Calculated properties

Within PET-MAD-S 1.6 (machine-learned potential), Pb2SbBr (P3m1) (on the lattice of Pb2SbI) is found to have a lowest optical phonon at the zone centre (negative if imaginary) of 41.56 cm⁻¹. LiAlH4 (I41/a) was studied in PET-MAD-S 1.6 (machine-learned potential), where its volume equals 8.9 Å³/atom. When LiAlH4 (P21/c) is measured, the volume is 11.47 Å³/atom (diffraction). Within PET-OMat-S+D3(BJ) (machine-learned potential), BiSbTe3 (#8) is found to have a volume of 32.9 Å³/atom. MnCoPtNi (Pmmm) (+1.5% biaxial strain in the (001) plane) was studied in DFT (r2SCAN), where its theoretical band gap equals 0.00 eV. Ru3WO8 (#47) was studied in PET-MAD-S 1.6 (machine-learned potential), where its lowest optical phonon at the zone centre (negative if imaginary) equals -42.45 cm⁻¹. chalcopyrite AlAgTe2 was studied in PBE+D3(BJ), where its volume equals 30.6 Å³/atom. Measurements on AlAgTe2 (I-42d) find a volume of 29.31 Å³/atom (diffraction). Nb3TaAs2N2 (#25) was studied in DFT (r2SCAN), where its lowest optical phonon at the zone centre (negative if imaginary) equals 69.81 cm⁻¹. Sc3NTe3 (#189) was studied in DFT (LDA), where its density of states within about 0.2 eV of the Fermi level equals 0.120 states/eV per atom. tetragonal Ru2Si3 (P-4c2) (+1.5% biaxial strain in the (001) plane) was studied in DFT (PBEsol) (remark: doubtful: the gap is so narrow that the bands may be inverted), where its mean electron mass equals 1.56 m_e. When unstrained Ru2Si3 (orthorhombic, Pbcn) is measured, the electron mass is 3.9 m_e (derived from temperature dependence of transport, Hall mobility and Seebeck). Within DFT (PBEsol), HgAgS (#63) (remark: doubtful) is found to have a density of states within about 0.4 eV of the Fermi level of 0.155 states/eV per atom. Zn2CaGe2 (#129) was studied in AM05, where its energy of formation equals -0.35 eV/atom. Within SevenNet-0 (machine-learned potential), Sn2Na2O3 (#166) is found to have an energy of formation of -1.38 eV/atom. Within DFT (r2SCAN), Ag2S (#224) is found to have an elastic constant C11 of 50.13 GPa, an elastic constant C12 of 50.56 GPa and an elastic constant C44 of -1.06 GPa. Ag2HgSn (F-43m) was studied in AM05, where its volume equals 20.0 Å³/atom. Within SCAN, ordered InP0.375As0.625 (#38) (remark: doubtful: the gap is so narrow that the bands may be inverted) is found to have a mean electron mass of 0.02 m_e. Within GW (G₀W₀@PBE), Ti3SiO8 (C2/m) (+1% biaxial strain in the (001) plane) is found to have a theoretical smallest direct gap of 2.820 eV.